Simulation summary

We ran r2SCAN+rVV10 on boron monosulfide (P-3m1) and found that its density is 2.56 g/cm³, its energy above competing phases is -44 meV/atom and its cohesive energy is 5.17 eV/atom.

We ran r2SCAN on CaZnOS (P63mc) and found that its volume is 17.3 Å³/atom.

We ran PBEsol on MoCrB (Fmmm) and found that its density is 8.23 g/cm³ and its states at Fermi level is 0.93 per eV per atom.

When LiTlO₂ (I4₁/amd) (element: Li) is calculated with r2SCAN, harmonic, the lowest optical phonon at Γ (negative if imaginary) by r2SCAN is 45 cm⁻¹, the highest phonon at Γ without the LO shift by r2SCAN is 455 cm⁻¹, the lowest phonon among the waves that double the cell (negative if imaginary) by r2SCAN is 16 cm⁻¹, the most imaginary phonon (negative, or 0 if there is none) by r2SCAN is 0 cm⁻¹, the top of the phonon spectrum by r2SCAN is 552 cm⁻¹ and the mean phonon frequency by r2SCAN is 237 cm⁻¹.

We ran r2SCAN+rVV10, averaged at 300 K on NaCaI3 (R3c) and found that its mean hole mass is 1.87 mₑ.

When HgTe₂O₅ (P2₁) is calculated with r2SCAN+rVV10, the volume is 15.7 Å³/atom.

When NbBeB (I4₁md) is calculated with r2SCAN, the phonon-limited resistivity at 300 K is 10.8 μΩ cm.

We ran r2SCAN on LiCaFeAs₂ (P2₁/c) and found that its net magnetic moment is 0.00 μB/atom.

When neodymium orthoborate (Pnma) is calculated with a learned potential, at 300 K with vibrations, on a structure that the potential relaxed and DFT didn't, the volume at 300 K with vibrations by a learned potential is 11.61 Å³ per atom. Experiment gives NdBO3 (Pnma) a volume of 11.73 Å³/atom (diffraction).

We ran r2SCAN on copper(II) gallate (Cmmm) and found that its volume is 9.8 Å³/atom.

We ran an independent-particle absorption spectrum (r2SCAN, shifted to HSE06's gap) on TiSn₂O₄ (P4₂/mbc) (remark: by direct transitions alone, 0.06 eV above the indirect gap) and found that its photon energy at which absorption reaches 1 per μm is 2.01 eV.

We ran r2SCAN on Mg2TiO4 (R3m) and found that its largest coupling of a longitudinal thickness vibration is 1.6 %, its largest longitudinal piezoelectric strain coefficient is 3.7 pC/N, its largest longitudinal piezoelectric stress coefficient is 0.69 C/m², its largest transverse coefficient e31,f of a clamped film is 0.68 C/m², its largest longitudinal piezoelectric voltage coefficient is 33.9 mV m/N and its largest harvesting figure e31,f²/ε is 5.2 GPa.

We ran r2SCAN+rVV10 on rubidium metatitanate (Cmce) and found that its volume is 19.4 Å³/atom.

We ran r2SCAN+D4 on zirconium nitride fluoride (P2₁/c) and found that its formation energy is -2.89 eV/atom.

When VMoC₂ (P6₃/mmc) is calculated with r2SCAN, the largest atomic moment is 0.63 μB, the magnetisation is 0.00 T, the size of the spin polarisation at Fermi level is 0.0 % and the lead of parallel spins over the best other order is -13 meV per magnetic atom.

When Li3LaS2I2 (R-3m) is calculated with r2SCAN+rVV10, the formation energy is -1.72 eV/atom.